Computed values

tetragonal CsLiTeO₄ (I-4, no. 82), (100) face, slab thickness = 12.1 Å by PBE+D3(BJ) => electron affinity 3.89 eV
orthorhombic CaI₂ (Pnnm, no. 58), (001) face, slab thickness = 6.8 Å by PBEsol+D3(BJ) => electron affinity 2.29 eV
ZnTe, (110) face, slab thickness = 17.5 Å by DFT-PBE => electron affinity 3.72 eV; vs measured: ZnTe (zincblende, F-43m): electron affinity = 3.53 eV
β-InSe (P63/mmc), sheet, 1 layer by HSEsol => electron affinity 4.16 eV; vs measured: InSe (layered, R3m): electron affinity = 4.45 eV (few layers)
tetragonal SrTiO₃, (100) face, slab thickness = 5.5 Å by DFT-PBEsol => electron affinity 2.39 eV; vs measured: SrTiO3 (perovskite, Pm-3m): electron affinity = 4.1 eV
cuprite-type Ag₂O, (111) face, slab thickness = 5.4 Å by DFT-HSE06 => electron affinity 4.30 eV
orthorhombic GeSc₂SeTe₃ (Imm2, no. 44), (100) face, slab thickness = 8.6 Å by DFT-PBEsol => electron affinity 4.25 eV
Hf2ZrS6, sheet by HSE06@PBE => electron affinity 4.74 eV
MoSSe (P63mc), sheet, 1 layer by DFT-r2SCAN (remark: doubtful) => electron affinity 4.46 eV
monoclinic HfO₂, (001) face, slab thickness = 10.3 Å by MS2 => electron affinity 3.31 eV; vs measured: HfO2 (phase not stated): electron affinity = 2.5 eV
ZnSnI4Br2, sheet by HSE06@PBE => electron affinity 4.91 eV
antifluorite K2O (Fm-3m), (110) surface, 6.7 Å film by DFT-PBEsol => electron affinity 1.51 eV
orthorhombic Ta₂O₅ (Cmmm, no. 65), (010) face, slab thickness = 19.5 Å by DFT-PBEsol => electron affinity 4.75 eV; vs measured: Ta2O5 (phase not stated): electron affinity = 3.2 eV
BiSbTe3, neutral Te vacancy (next to 1 Bi and 2 Sb) in a sheet, 20-atom cell by DFT (LDA) (remark: doubtful) => electron affinity 4.57 eV
β-GaS, atomically thin sheet, 2-layer-thick film by PBE+D3(BJ) => electron affinity 3.91 eV
trigonal CaCd₂As₂ (P-3m1, no. 164), (11-20) face, slab thickness = 6.6 Å by DFT-PBEsol => electron affinity 4.18 eV
ordered PtSe₀.₂₅S₁.₇₅, atomically thin sheet by DFT-PBEsol (remark: doubtful) => electron affinity 4.82 eV
4H-SiC (P63mc), (10-10) surface, 8.0 Å film, hydrogen-capped by HSE06@PBE => electron affinity 1.87 eV
wurtzite GaSb (P63mc), (10-10) surface, 7.5 Å film by LAK => electron affinity 3.87 eV; vs measured: GaSb (F-43m): electron affinity = 4.06 eV (approximate value)
monoclinic ordered Cd₀.₇₅Zn₀.₂₅Te (Cm, no. 8), (010) face, slab thickness = 4.5 Å by DFT-PBEsol => electron affinity 3.19 eV
erlichmanite (OsS₂), (001) face, slab thickness = 5.6 Å by DFT-PBEsol => electron affinity 4.35 eV
cubic CaH₂ (Fm-3m, no. 225), (110) face, slab thickness = 22.8 Å by DFT (LDA) (remark: doubtful: the k-points may have missed a band edge, or a crossing of bands) => electron affinity 2.55 eV
tetragonal InAl₂As₃ (I-4m2, no. 119), (100) face, slab thickness = 8.2 Å by HSE06@PBE => electron affinity 3.85 eV
ZnO, (10-10) face, slab thickness = 11.2 Å by HSE06@PBE => electron affinity 4.77 eV; vs measured: electron affinity = 4.6 eV (single crystal, (10-10) face, sputtered and annealed, extrapolated to time zero after annealing, ARUPS)
orthorhombic SrF₂ (Pnma, no. 62), (010) face, slab thickness = 5.7 Å by DFT-PBE => electron affinity 1.28 eV
monoclinic ordered SnS₁.₅Se₀.₅ (Cm, no. 8), atomically thin sheet, thickness 1 layer by DFT-HSE06 (remark: doubtful) => electron affinity 5.15 eV
orthorhombic PbO (Pmn2₁, no. 31), atomically thin sheet, 3-layer-thick film by r²SCAN+D3(BJ) (remark: doubtful: the k-points may have missed a band edge, or a crossing of bands) => electron affinity 2.49 eV
monoclinic ordered Ge₀.₅Si₀.₅P (Cm, no. 8), atomically thin sheet, thickness 1 layer by PBE+D3 (remark: doubtful) => electron affinity 3.83 eV
wurtzite AlN (P63mc), (10-10) surface, 13.5 Å film by DFT-PBE => electron affinity 2.78 eV; vs measured: AlN (wurtzite, P63mc): electron affinity = 1.9 eV (298 K)
orthorhombic ordered Ga₀.₅Al₀.₅N (Pmc2₁, no. 26), (010) face, slab thickness = 16.3 Å by PBE0@PBE => electron affinity 2.72 eV
ferroelectric LiNbO₃, (11-20) face, slab thickness = 5.2 Å by HSE06@PBE => electron affinity 2.65 eV; vs measured: LiNbO3 (R3c): electron affinity = 1.5 eV
InGaNAs (P3m1), (11-20) surface, 3.7 Å film by DFT-PBE => electron affinity 3.83 eV